{"formula": "ZnMg3CsPAs2", "sg": "#25", "case": "-0.5% (010) biaxial strain", "xc": "r2SCAN+rVV10", "computed direct band gap [eV]": 1.382}
{"formula": "CSe2 (carbon diselenide)", "sg": "#136", "xc": "evGW0@r2SCAN", "computed direct band gap [eV]": 4.779}
{"formula": "A-site-ordered spinel Cr4InCuSe8", "case": "up-up-down-down antiferromagnetic order", "xc": "HSE06", "computed direct band gap [eV]": 1.023, "maximum local spin moment [μ_B]": 3.047}
{"formula": "HfO2 (hafnia)", "sg": "#31", "xc": "M06-2X", "computed direct band gap [eV]": 8.870, "measured": "HfO2 (monoclinic, P21/c): smallest direct gap 5.61 eV (powder, 300 K, diffuse reflectance)"}
{"formula": "InScY6N8", "sg": "#12", "case": "+1% (001) biaxial strain", "xc": "optB88-vdW", "computed direct band gap [eV]": 0.721}
{"formula": "CaSiN2 (calcium silicon nitride)", "sg": "#122", "xc": "WC", "computed direct band gap [eV]": 4.198, "measured": "CaSiN2 (Pbca): optical gap 4.5 eV (at an unstated temperature, by diffuse reflectance)"}
{"formula": "Rb3Nb2S11", "sg": "C2/c", "case": "on the lattice of K3Nb2S11", "xc": "HSE06", "computed direct band gap [eV]": 2.387}
{"formula": "M'-YTaO4", "sg": "P2/c", "xc": "HSE06", "computed direct band gap [eV]": 6.044, "measured": "YTaO4 (C2/c): band gap 5.0 eV (transmittance)"}
{"formula": "YLaCu2S4", "sg": "#119", "xc": "PBEsol+SOC", "computed direct band gap [eV]": 0.906}
{"formula": "GaIrNbLi", "sg": "#216", "xc": "r2SCAN", "computed direct band gap [eV]": 1.390}
{"formula": "C7H3F2As", "sg": "#11", "xc": "evGW0@r2SCAN", "computed direct band gap [eV]": 4.701}
{"formula": "4H-tin disulfide", "case": "at 4 GPa", "xc": "LDA", "computed direct band gap [eV]": 1.196, "measured": "SnS2 (CdI2 type (C6), P-3m1) at ambient pressure: smallest direct gap 2.88 eV (direct transition, optical absorption)"}